Compound & Space group & Case & Method & Remark & Result & expt. \\
\hline
rhombohedral GaScAl$_{2}$O$_{6}$ & R3 & (11-20)-plane biaxial strain: -0.8% & PBE & - & lattice constant c 13.39 Å; density 4.497 g/cm³; mean distance to the nearest neighbour 1.921 Å; shortest distance from O to its first shell of neighbours 1.884 Å; longest distance from O to its first shell of neighbours 2.203 Å; strain normal to the (11-20) plane 0.611 % & - \\
tetragonal GeSi$_{11}$ & P-4m2 & (001)-plane biaxial strain: +2.4% & r²SCAN & - & mean electron effective mass 0.27 m_e & - \\
hexagonal Ni$_{2}$Ge & P6$_{3}$/mmc & (0001)-plane biaxial strain: -2% & WC & - & volume 11.3 Å³/atom & - \\
hexagonal InGa$_{3}$N$_{4}$ & P-6m2 & using the InAl$_{3}$N$_{4}$ cell parameters & PBE & - & hole mass (harmonic mean over directions) 0.613 m_e & - \\
ZrCo2H4 & I41/a & - & MACE-MPA-0 (machine-learned potential) & - & volume 7.6 Å³/atom & - \\
tetragonal Pb$_{2}$ZrTiO$_{6}$ & P4mm & - & PBEsol & - & volume 13.4 Å³/atom & - \\
orthorhombic Sn$_{2}$ZrTiO$_{6}$ & Pmm2 & +1.5% uniaxial deformation along [010] & MACE-MPA-0 (machine-learned potential) & - & energy relative to the unstrained cell 0.892 meV/atom; uniaxial stress, positive in tension 1.146 GPa & - \\
wurtzite GaN & P63mc & -2% biaxial strain in the (0001) plane & PBEsol & - & energy relative to the unstrained cell 12.87 meV/atom; mean in-plane stress, positive in tension -9.226 GPa & - \\
Si2N2O & Cmc21 & +4.5% shear strain between [001] and [100] & PBE & - & energy relative to the unstrained cell 4.550 meV/atom; shear stress 2.662 GPa & - \\
ScCu2GaO4 & P-3m1 & - & SevenNet-l3i5 (machine-learned potential) & - & volume 12.2 Å³/atom & - \\
YGaInN3 & P3m1 & - & PBE+rVV10L & - & hole mass (harmonic mean over directions) 0.682 m_e & - \\
L10 FePt & - & - & r²SCAN & without LO-TO splitting & highest zone-center phonon frequency 240 cm-1 & - \\
tetragonal Fe$_{2}$Pt$_{2}$Cu$_{3}$ & I4/mmm & - & PBEsol & doubtful: it includes the strain energy of another functional's geometry & formation energy -0.07 eV/atom & - \\
TiMo2SnS8 & C2/m & +0.8% biaxial strain in the (001) plane & r²SCAN & - & density of states within about 0.4 eV of the Fermi level 0.483 states/eV per atom; energy relative to the unstrained cell 0.821 meV/atom; mean in-plane stress, positive in tension 0.963 GPa & - \\
NaLiClBr & R3m & at 1 GPa & PBE & - & lowest optical phonon at the zone centre (negative if imaginary) 87.95 cm⁻¹; mean electronic relative permittivity 2.946; long-wavelength refractive index (mean over directions) 1.716; birefringence (extraordinary less ordinary index) -0.012 & - \\
orthorhombic Co$_{2}$NiAl & Pmmm & - & EAM (force field) & doubtful: it relaxed to a cell whose proportions differ from the given one's by over 8% & lowest optical phonon at the zone centre (negative if imaginary) 109.7 cm⁻¹ & - \\
tetragonal TaCu & P4/nmm & - & MS2 & doubtful: it includes the strain energy of another functional's geometry & formation energy 0.14 eV/atom & - \\
orthorhombic Ni$_{2}$AgCuAl$_{2}$ & Amm2 & (001)-plane biaxial strain: +3.6% & PBE & - & density of states within about 0.2 eV of the Fermi level 0.409 states/eV per atom & - \\
rhombohedral TiRuO$_{3}$ & R3c & (0001)-plane biaxial strain: -3% & rSCAN & - & calculated smallest direct gap 0.419 eV & - \\
tetragonal GeScSbSe$_{4}$ & I-4m2 & +2.4% uniaxial deformation along [001] & RPBE & - & volume 26.7 Å³/atom & - \\
cubic CsPbBr$_{3}$ & Pm-3m & under +1.8% shear between [110] and [001] & PBEsol & - & energy relative to the unstrained cell 0.166 meV/atom; shear stress 0.073 GPa & - \\
monoclinic Nb$_{2}$TiPdSi$_{4}$ & Pm & - & MS2 & - & volume 15.0 Å³/atom & - \\
zinc-blende InN & - & - & PBE & without LO-TO splitting & highest zone-center phonon frequency 436 cm-1 & InN (F-43m): highest zone-centre phonon 457 cm⁻¹ (film, Raman scattering) \\
trigonal Pb$_{3}$HfTi$_{2}$O$_{9}$ & P-3m1 & (10-10)-plane biaxial strain: -2% & MACE-MPA-0 (machine-learned potential) & - & volume 12.9 Å³/atom & - \\